K2B12F12·4H2O (P-1): theory against experiment

Volume
- expt.: 11.16 Å³/atom (110 K, diffraction)
- calculated, DFT-r2SCAN: 11.01 Å³/atom